Simulation summary

With DFT-PBEsol, we obtain for La5YIn2N2 (No. 139) (remark: without LO-TO splitting) a highest zone-center phonon of 374 cm-1.
With DFT-r2SCAN, we obtain for IrPdO4 (No. 65) (+1.5% biaxial strain parallel to (001)) (remark: without LO-TO splitting) a highest zone-center phonon of 694 cm-1.
Calculations on Co4N (No. 221) (+3% biaxial strain parallel to (111)) with SevenNet-0 (machine-learned potential) (remark: without LO-TO splitting) yield a highest zone-center phonon of 368 cm-1.
Calculations on MgY3C (No. 221) with DFT-PBEsol (remark: without LO-TO splitting) yield a highest zone-center phonon of 246 cm-1.
With DFT-PBEsol, we obtain for CaPtSn2Si (I4mm) (remark: without LO-TO splitting) a highest zone-center phonon of 390 cm-1.
Calculations on PbCd2S3 (No. 44) (+4.5% strain along the [001] axis, no transverse cell relaxation) with DFT-r2SCAN (remark: without LO-TO splitting) yield a highest zone-center phonon of 269 cm-1.
With DFT-r2SCAN, we obtain for ZnTe (No. 181) (uniaxial [0001] strain of +2.25%) (remark: without LO-TO splitting) a highest zone-center phonon of 182 cm-1. Experimentally, unstrained ZnTe (zinc blende, F-43m) has a highest zone-centre phonon of 177 cm⁻¹ (single crystal, 300 K, off-resonance Raman).
Calculations on CdI2-type ZrTe2 (uniaxial [11-20] strain of +3%) with DFT (LDA) (remark: without LO-TO splitting) yield a highest zone-center phonon of 218 cm-1.
With MACE-MPA-0 (machine-learned potential), we obtain for ScFe4Au (No. 216) (remark: without LO-TO splitting) a highest zone-center phonon of 225 cm-1.
With PET-OMat-S (machine-learned potential), we obtain for W5Cr (No. 123) (remark: without LO-TO splitting) a highest zone-center phonon of 287 cm-1.
With HSEsol, we obtain for LiN3 (R-3m) (remark: without LO-TO splitting) a highest zone-center phonon of 2370 cm-1. Experimentally, LiN3 (C2/m) has a highest zone-centre phonon of 2092 cm⁻¹ (infrared-active asymmetric azide stretch).
With DFT-PBEsol, we obtain for CsKOsO4 (No. 82) (in the CsRbOsO4 lattice) (remark: without LO-TO splitting) a highest zone-center phonon of 880 cm-1.
Calculations on TaNi2Cu (No. 47) (in the TaPt2Cu lattice) with DFT-PBEsol (remark: without LO-TO splitting) yield a highest zone-center phonon of 154 cm-1.
With optB88-vdW, we obtain for Cu2HgSnSe2Te2 (No. 42) (remark: without LO-TO splitting) a highest zone-center phonon of 187 cm-1.
With DFT-PBEsol, we obtain for TiRhAs (No. 216) (remark: without LO-TO splitting) a highest zone-center phonon of 257 cm-1.
With DFT-r2SCAN, we obtain for LiNbO3-type NiPbO3 (remark: doubtful: the cells may be in different spin or electronic states, so their differences needn't come from the stated change; without LO-TO splitting) a highest zone-center phonon of 516 cm-1.
Calculations on TaSiP2 (No. 38) with PET-OMAD-S (machine-learned potential) (remark: without LO-TO splitting) yield a highest zone-center phonon of 408 cm-1.
Calculations on GaSb (pressurized to 1.5 GPa) with DFT-PBEsol (remark: without LO-TO splitting) yield a highest zone-center phonon of 230 cm-1. As measured, GaSb (F-43m) has a highest zone-centre phonon of 226 cm⁻¹ (by Raman scattering, on a bulk sample).
With PET-MAD-S 1.6 (machine-learned potential), we obtain for BaZn3Si (No. 107) (remark: without LO-TO splitting) a highest zone-center phonon of 235 cm-1.
Calculations on RhPdZnAl (No. 99) (uniaxial [110] strain of +1.5%) with DFT-HSE06 (remark: without LO-TO splitting) yield a highest zone-center phonon of 332 cm-1.
With PET-OMAD-S (machine-learned potential), we obtain for VB3 (No. 166) (remark: without LO-TO splitting) a highest zone-center phonon of 978 cm-1.
With DFT-r2SCAN, we obtain for CaGe2O5 (P-1) (remark: without LO-TO splitting) a highest zone-center phonon of 876 cm-1.
With DFT-PBEsol, we obtain for ScLiSe2 (P-3m1) (remark: without LO-TO splitting) a highest zone-center phonon of 373 cm-1.
Calculations on LaAgSi (I41md) (on the lattice of LaZnSi) with DFT-PBEsol (remark: without LO-TO splitting) yield a highest zone-center phonon of 345 cm-1.